C14H18Cl2N2O2 (P-1): theory against experiment

Volume
- calculated, r2SCAN+rVV10: 9.09 Å³/atom
- measured: 9.64 Å³/atom (200 K, diffraction)
- measured: 9.72 Å³/atom (104 K, diffraction)